When tetragonal La1 Nb1 O4 (I4_1/amd) (temperature: 1200) is calculated with PET-MAD corrected by r²SCAN, by classical dynamics, the mean linear thermal expansion coefficient from 300 to 1200 K by molecular dynamics with a DFT-corrected potential is 4.2 ppm/°C.
We ran r²SCAN+rVV10 on Tl2TeCl6 (P21/c) and found that its formation energy is -1.0 eV per atom.
We ran r2SCAN meta-GGA on hexagonal Ir1 Sn1 U1 (P-62m) and found that its formation energy is -0.7 eV per atom.
When orthorhombic I3 N3 Ti2 Zr1 (Pmm2) (non-spin-polarized) is calculated with r²SCAN+rVV10, the mass per unit volume is 5.11 g/cc and the atomization energy per atom is 5.30 eV per atom.
We ran r²SCAN+rVV10 on rhombohedral Cs1 I5 Tl4 (R-3m) and found that its bulk modulus B0 is 19 GPa.
When hexagonal Ge2 La1 Rh3 (P6/mmm) is calculated with r2SCAN meta-GGA, the formation energy is -0.9 eV per atom.
We ran r²SCAN+rVV10 on PbFCl-type BaBrF and found that its average volume per atom is 25 Å³/atom. Experiment gives it a volume of 25.20 Å³/atom (diffraction).
When orthorhombic La3 Ni2 Sn7 (Cmmm) is calculated with r2SCAN meta-GGA, the mass per unit volume is 7.62 g/cc, the atomization energy per atom is 4.32 eV per atom and the D(EF) is 0.34 per eV per atom.
When orthorhombic Al1 Fe2 V1 (Cmcm) is calculated with r2SCAN meta-GGA, the formation energy is -0.2 eV per atom.
When orthorhombic Ba1 Bi2 F8 (I222) is calculated with DFT (PBE), the calculated VBM–CBM gap is 4.3 eV.
We ran DFT (PBE) on cubic Mg1 O4 S1 (F-43m) and found that its magnetic moment per atom is 0.0 μB per atom.
We ran DFT (PBE) on orthorhombic Re1 Ta1 W2 (Pnma) and found that its magnetic moment per atom is 0.0 μB per atom.
When NbHSe2 (R3m) (no spin) is calculated with r²SCAN+rVV10, the mass per unit volume is 6.16 g/cc and the atomization energy per atom is 4.51 eV per atom.
When V3MoC4 (Pm-3m) is calculated with DFT (PBE), the formation energy is -0.3 eV per atom.
We ran DFT (PBE) on cubic Fe1 Pt1 Sb1 (F-43m) and found that its formation energy is -0.1 eV per atom.
We ran r²SCAN+rVV10 on monoclinic Bi1 Cs1 S2 (C2/c) and found that its bulk modulus B0 is 16 GPa.